Computed values

## monoclinic MoNb2K2O9 in Pm
DFT (r2SCAN) results
total magnetic moment per atom: 0.00 Bohr magnetons per atom

## monoclinic LiSbO3 (lithium antimonate) in C2/m
r2SCAN+U results
total magnetic moment per atom: 0.00 Bohr magnetons per atom

## cubic LiNaCl2 in Fd-3m
DFT-PBE results
total magnetic moment per atom: 0.00 Bohr magnetons per atom

## monoclinic Ca5B3O9F in Cm
DFT-PBE results
total magnetic moment per atom: 0.00 Bohr magnetons per atom

## hexagonal B2O3 (boron oxide) in P61
DFT (r2SCAN) results
total magnetic moment per atom: 0.00 Bohr magnetons per atom

## trigonal NiMg2KH8 in P-3m1
DFT-PBE results
total magnetic moment per atom: 0.00 Bohr magnetons per atom

## orthorhombic ReHfSr2O6 in Pmc21
DFT (r2SCAN) results
total magnetic moment per atom: 0.00 Bohr magnetons per atom

## trigonal HgLiNaS2 in P3m1
DFT (r2SCAN) results
total magnetic moment per atom: 0.00 Bohr magnetons per atom

## RbMnVO4 in P63
DFT-PBE results
total magnetic moment per atom: 0.00 Bohr magnetons per atom

## hexagonal Zr3B4S in P-6m2
DFT-PBE results
total magnetic moment per atom: 0.00 Bohr magnetons per atom

## hexagonal BN (boron nitride) in P63mc
r2SCAN+rVV10 results
total magnetic moment per atom: 0.00 Bohr magnetons per atom

## monoclinic CuCs2BSe3 in C2/c
DFT-PBE results
total magnetic moment per atom: 0.00 Bohr magnetons per atom

## rhombohedral VF3 (vanadium(III) fluoride) in R-3c
r2SCAN+rVV10 results
total magnetic moment per atom: 0.50 Bohr magnetons per atom

## hexagonal NiHf2AsP in P63/mmc
DFT (r2SCAN) results
total magnetic moment per atom: 0.00 Bohr magnetons per atom

## KNaMn4As4 in P4/mmm
DFT (r2SCAN) results
total magnetic moment per atom: 0.00 Bohr magnetons per atom

## monoclinic SnGa2Br8 in C2/m
rev-vdW-DF2 results
total magnetic moment per atom: 0.00 Bohr magnetons per atom

## orthorhombic CdCaBaSb2 in Cmc21
DFT-PBE results
total magnetic moment per atom: 0.00 Bohr magnetons per atom

## cubic Pt3Hf3Sb4 in I-43d
r2SCAN+rVV10 results
total magnetic moment per atom: 0.00 Bohr magnetons per atom

## Fe2OCl4 in Amm2
r2SCAN+U results
total magnetic moment per atom: 0.00 Bohr magnetons per atom

## quadruple perovskite CdBi2Cs4Cl12
r2SCAN+rVV10 results
total magnetic moment per atom: 0.00 Bohr magnetons per atom

## Au2SiS4 in I222
r2SCAN+rVV10 results
total magnetic moment per atom: 0.00 Bohr magnetons per atom

## monoclinic KAsSeS in Pm
rev-vdW-DF2 results
total magnetic moment per atom: 0.00 Bohr magnetons per atom

## orthorhombic Ru4NaP4 in Cmmm
r2SCAN+rVV10 results
total magnetic moment per atom: 0.00 Bohr magnetons per atom

## cubic AlNiGe in F-43m
DFT (r2SCAN) results
total magnetic moment per atom: 0.00 Bohr magnetons per atom

## alpha-GeTe in R3m
optB88-vdW results
total magnetic moment per atom: 0.00 Bohr magnetons per atom

## monoclinic MnNiPr2O6 in P21/c
r2SCAN+U results
remark: 4f moments left out
total magnetic moment per atom: 0.50 Bohr magnetons per atom
observed: saturation moment per atom 0.495 μB (monoclinic double perovskite, ceramic, 10 K, SQUID magnetometry)

## Co(BF4)F3 in Cmm2
r2SCAN+U results
total magnetic moment per atom: 0.00 Bohr magnetons per atom

## monoclinic NaP (sodium monophosphide) in P21/c
DFT-PBE results
total magnetic moment per atom: 0.00 Bohr magnetons per atom

## Fe2VO4 in C2/m
r2SCAN+U results
total magnetic moment per atom: 1.00 Bohr magnetons per atom
observed: Fe2VO4 (spinel, Fd-3m): saturation moment per atom 0.103 μB

## monoclinic Ge2AsNCl2 in Pc
rev-vdW-DF2 results
total magnetic moment per atom: 0.00 Bohr magnetons per atom

## orthorhombic Li2O5 in Pmn21
DFT (r2SCAN) results
remark: the magnetic order is undecided
total magnetic moment per atom: 0.00 Bohr magnetons per atom

## orthorhombic Bi2MgBa in Imm2
DFT (r2SCAN) results
total magnetic moment per atom: 0.00 Bohr magnetons per atom